Within GW (G₀W₀@PBE), NiAs-type MgS in P63/mmc is found to have a calculated minimum direct band gap of 5.054 eV.
Within hybrid DFT (HSE06), delafossite CuO2Sc in R-3m, #166 (at 1.5 gigapascals) is found to have a calculated minimum direct band gap of 3.669 eV. In the lab, CuO2Sc (3-layer polytype, R-3m) at ambient pressure shows an optical gap of 3.88 eV (powder, UV-vis absorption spectra).
half-Heusler PdSbSc was studied in DFT (r2SCAN), where its calculated minimum direct band gap equals 1.266 eV.
4H-silicon carbide in P63mc, #186 (at 6 gigapascals) was studied in GFN1-xTB (tight binding), where its calculated minimum direct band gap equals 3.127 eV. In the lab, SiC (3C, F-43m) at ambient pressure shows a smallest direct gap of 6.0 eV (298 K).
wurtzite cadmium selenide (+2% uniaxial strain parallel to [0001]) was studied in WC, where its calculated minimum direct band gap equals 0.431 eV. Experiment gives unstrained CdSe (P63mc) a band gap of 1.7 eV (bulk).
AlB3N4 in P3m1 (+2% biaxial strain in the (11-20) plane, other dimensions held) was studied in hybrid DFT (HSE06), where its calculated minimum direct band gap equals 6.043 eV.
ordered Zr0.5Hf0.5O2 in P-4m2, #115 (at 6 gigapascals) was studied in HSE06@PBE, where its calculated minimum direct band gap equals 6.387 eV.
ordered Sc0.25In0.25Al0.5N in P2/m, #10 was studied in DFT (LDA), where its calculated minimum direct band gap equals 1.825 eV.
cesium platinum iodide in Fm-3m, #225 was studied in DFT (r2SCAN), where its calculated minimum direct band gap equals 0.776 eV. Experiment gives it a band gap of 1.3 eV (powder, experimental gap).
CuGaI4 in I-4, #82 (+2.25% equibiaxial strain in (001), other strain components zero) was studied in HSEsol, where its calculated minimum direct band gap equals 2.931 eV.
wurtzite BeO in P63mc (+0.5% biaxial strain in the (0001) plane) was studied in HSE06@PBE, where its calculated minimum direct band gap equals 9.394 eV. Experiment gives unstrained BeO (wurtzite, P63mc) a band gap of 10.6 eV.
Within HSE06@PBE, Ba2CaS6W in I4/m, #87 is found to have a calculated minimum direct band gap of 1.403 eV.
HfZr3O8 in Amm2 (+3% biaxial strain in the (010) plane) was studied in PBE0@PBE, where its calculated minimum direct band gap equals 6.886 eV.
rhombohedral BaTiO3 in R3m (+1% biaxial strain in the (0001) plane) was studied in WC, where its calculated minimum direct band gap equals 2.674 eV. When unstrained BaTiO3 (tetragonal, P4mm) is measured, the smallest direct gap is 3.05 eV (single crystal, 298 K, from k^2 extrapolation, optical absorption edge).
AsBrCdZn in R3m, #160 was studied in r²SCAN0, where its calculated minimum direct band gap equals 0.743 eV.
Within DFT (PBEsol), ordered LiTa0.5Nb0.5O3 in C2, #5 (under uniaxial strain of +1% in the [001] direction, other dimensions fixed) is found to have a calculated minimum direct band gap of 3.887 eV.